(100) Ag2GeS2Te surface (Imm2, No. 44), 4.1 Å film; optB88-vdW; electron affinity: 4.00 eV
stishovite (silica), (100) face, 6.3 Å film; DFT-r2SCAN; electron affinity: 3.64 eV; vs observed: SiO2 (amorphous): electron affinity = 0.9 eV (300 K, approximate)
PtSnMoS6 (P312), sheet, 3 layers; DFT-HSE06; electron affinity: 5.63 eV
(11-20) ilmenite-type calcium stannate surface, 11.0 Å film; DFT-HSE06; electron affinity: 3.31 eV
(100) SnGe4C surface (I-4m2, No. 119), 3.8 Å film, hydrogen-capped; DFT (LDA); electron affinity: 3.94 eV
(11-20) CsNiCl3-type rubidium cobalt trichloride surface, 10.4 Å film; HISS (remark: doubtful: this k-mesh is coarse for a metal); electron affinity: 3.04 eV
(010) MgBe2S3 surface (Cc, No. 9), 10.9 Å film; HLE17; electron affinity: 3.02 eV
HfZr3Se8 (R-3m, No. 166), two-dimensional (2D) nanosheet, 1 layer; r2SCAN+D3(BJ); electron affinity: 5.12 eV
(100) CaAg2SiSe4 surface (I222, No. 23), 10.6 Å film; r2SCAN+D3(BJ); electron affinity: 4.25 eV
WMoS4, neutral antisite S on the W sublattice in a sheet, 24-atom cell; DFT (LDA); electron affinity: 5.42 eV
hafnium germanate (HfGeO4) (P-42_1m, No. 113), (100) face, 6.9 Å film; rSCAN; electron affinity: 4.12 eV
LiSnBr3, two-dimensional (2D) nanosheet; r2SCAN+D3(BJ); electron affinity: 3.48 eV
Bi2Ge2O7 (C2/m), (110) surface, 11.3 Å film; DFT (LDA); electron affinity: 4.21 eV
(110) half-Heusler HfRhAs surface (F-43m, No. 216), 10.6 Å film; DFT-HSE06; electron affinity: 3.70 eV
germanium ditelluride (GeTe2), film, in (001) orientation,, about 12 Å thick, with Se for the outermost Te; DFT-PBEsol; electron affinity: 4.87 eV
(100) Gd2S3-type scandium oxide surface, 8.4 Å film; HISS; electron affinity: 2.82 eV
(11-20) CuPt-ordered InGaSb2 surface, 8.9 Å film; DFT (LDA); electron affinity: 4.13 eV
(100) Sc2V3O8 surface (C2/m, No. 12), 9.9 Å film; r2SCAN+rVV10; electron affinity: 1.32 eV
(001) Y2HfO5 surface (Cmcm, No. 63), 16.1 Å film; DFT-r2SCAN; electron affinity: 0.93 eV
(100) RbCl3 surface (P-1, No. 2), 16.5 Å film; EV93; electron affinity: 4.18 eV
(010) Ga2Al2NP3 surface (Cm, No. 8), 5.5 Å film; TASK; electron affinity: 4.22 eV
PtSe2 (R-3m), sheet, 2 layers; vdW-DF; electron affinity: 4.61 eV
(100) CdHg2Se2Te surface (Cmc2_1, No. 36), 13.2 Å film; vdW-DF2; electron affinity: 5.07 eV
(100) In4GaAs5 surface (I-4m2, No. 119), 8.5 Å film; DFT-PBEsol; electron affinity: 4.07 eV
indium arsenide (InAs) (P4_2/mnm, No. 136), (001) face, 10.8 Å film; DFT-HSE06; electron affinity: 4.33 eV; vs observed: InAs (F-43m): electron affinity = 4.9 eV
(010) Ba2AlSiP surface (P2_1/m, No. 11), 13.0 Å film; DFT-PBEsol; electron affinity: 2.71 eV
(110) RbK2P surface (Fm-3m, No. 225), 14.0 Å film; r2SCAN+SOC; electron affinity: 1.90 eV
(100) BeAg2SnTe4 surface (I-42m, No. 121), 9.1 Å film; DFT-r2SCAN; electron affinity: 4.42 eV
SnO2 (Pnma), (001) surface, 16.9 Å film; DFT-HSE06; electron affinity: 6.15 eV; vs observed: SnO2 (P42/mnm): electron affinity = 4.8 eV
(001) Bi2SSe2 surface (Pnma, No. 62), 11.2 Å film; DFT-HSE06; electron affinity: 4.10 eV
Sb2SSe2 (R-3m, No. 166), two-dimensional (2D) nanosheet, 2 layers; r2SCAN+D3(BJ); electron affinity: 4.83 eV
(001) CsC2N5 surface (C2/c, No. 15), 9.0 Å film; DFT-PBEsol; electron affinity: 2.25 eV